hexagonal silicon(IV) oxide (SiO2) (P6_222), [0001] axis strained uniaxially by +0.8%
functional: PET-OMat-S+D3(BJ) (machine-learned potential)
atomic volume: 13.9 A^3/atom
observed: unstrained SiO2 (P6222): volume = 13.23 Å³/atom (diffraction)

MnGaAl (P42/mmc)
functional: r²SCAN
atomic volume: 16.2 A^3/atom

orthorhombic C4H6O2 (Fdd2)
functional: PET-OMAD-S+D3(BJ) (machine-learned potential)
atomic volume: 8.7 A^3/atom

rhombohedral ZrTiSnS6 (R3), under biaxial strain of +2% in the (0001) plane
functional: PET-MAD-S 1.6+D3(BJ) (machine-learned potential)
atomic volume: 22.3 A^3/atom

orthorhombic Mo3Ru4Co (Cmm2)
functional: OFR2
atomic volume: 13.8 A^3/atom

tetra-auricupride (AuCu), under biaxial strain of -1.5% in the (100) plane
functional: MACE-MPA-0 (machine-learned potential)
atomic volume: 15.0 A^3/atom
observed: unstrained AuCu (P4/mmm): volume = 14.39 Å³/atom (diffraction)

tetragonal Y3Ru2Sn (P4/mmm)
functional: r²SCAN
atomic volume: 21.8 A^3/atom

In3Bi3Te5Se (Cm)
functional: r²SCAN
atomic volume: 34.6 A^3/atom

rhombohedral nickel diselenide (NiSe2) (R-3m)
functional: optB88-vdW
atomic volume: 20.5 A^3/atom
observed: NiSe2 (Pa-3): volume = 17.65 Å³/atom (diffraction)

FrKCuAuTe2 (P3m1)
functional: BEEF-vdW
atomic volume: 35.6 A^3/atom

V2Pt3S4Se6 (P3m1), +0.75% biaxial strain in the (0001) plane
functional: rev-vdW-DF2
atomic volume: 19.9 A^3/atom

trigonal ZrTiNi2Au2Al2 (P3m1)
functional: r²SCAN
atomic volume: 15.8 A^3/atom

monoclinic CaO6Cl2 (C2/c)
functional: r²SCAN
atomic volume: 14.1 A^3/atom

monoclinic Co3Ag3Cu (Cm)
functional: MACE-MPA-0 (machine-learned potential)
atomic volume: 14.3 A^3/atom

cubic Ca2HfFeO6 (Fm-3m)
functional: CHGNet 0.3.0 (machine-learned potential)
atomic volume: 12.5 A^3/atom

rhombohedral Pb5SSeTe3 (R3m)
functional: r²SCAN
atomic volume: 41.7 A^3/atom

tetragonal YO2 (P4_2/mnm)
functional: GGA-PBEsol
atomic volume: 15.2 A^3/atom
observed: YO2 (P21/c): volume = 17.16 Å³/atom (diffraction)

orthorhombic MgSnS2 (Pmmm)
functional: r²SCAN
atomic volume: 21.3 A^3/atom

tetragonal Ba2CuSi2O7 (P-42_1m), at 2 gigapascals
functional: r²SCAN
atomic volume: 15.0 A^3/atom
observed: Ba2CuSi2O7 (P-421m) at ambient pressure: volume = 15.19 Å³/atom (diffraction)

trigonal Ge2PbS3 (P-3m1)
functional: WC
atomic volume: 21.1 A^3/atom

FeRuGa (Amm2)
functional: MACE-MPA-0 (machine-learned potential)
atomic volume: 13.6 A^3/atom

rhombohedral CrCoF6 (R-3)
functional: r2SCAN+rVV10
atomic volume: 11.2 A^3/atom

tetragonal Mg2Hg3Te5 (I-4m2)
functional: PET-OMat-S+D3(BJ) (machine-learned potential)
atomic volume: 34.2 A^3/atom

KBe2F5 (C2), +0.5% uniaxial strain along [001]
functional: PET-OMAD-S+D3(BJ) (machine-learned potential)
atomic volume: 12.8 A^3/atom

hexagonal vanadium digermanide (VGe2) (P6_222)
functional: CHGNet 0.3.0 (machine-learned potential)
atomic volume: 15.0 A^3/atom

tetragonal lithium orthothiostannate (Li4SnS4) (I-42m)
functional: WC
atomic volume: 21.4 A^3/atom

monoclinic MgCd3Se4 (C2/m), [100] axis strained uniaxially by +1%
functional: r²SCAN
atomic volume: 22.5 A^3/atom

Mg3La3Pt2Zn (P-62m)
functional: PET-OMat-S (machine-learned potential)
atomic volume: 24.3 A^3/atom

triclinic C5H16N2O10P2 (P-1), at 1 gigapascals
functional: r2SCAN+D3(BJ)
remark: doubtful: the cell isn't fully relaxed
atomic volume: 8.1 A^3/atom
observed: C5H16N2O10P2 (P-1) at ambient pressure: volume = 8.76 Å³/atom (193 K, diffraction)

tetragonal copper(I) perrhenate (CuReO4) (I4_1cd)
functional: HSE
atomic volume: 16.0 A^3/atom

tetragonal YPd5Al2 (I4/mmm), at 10 gigapascals
functional: PET-OMat-S (machine-learned potential)
atomic volume: 15.0 A^3/atom

tetragonal Zn2VSe4 (I-4)
functional: r²SCAN
atomic volume: 24.3 A^3/atom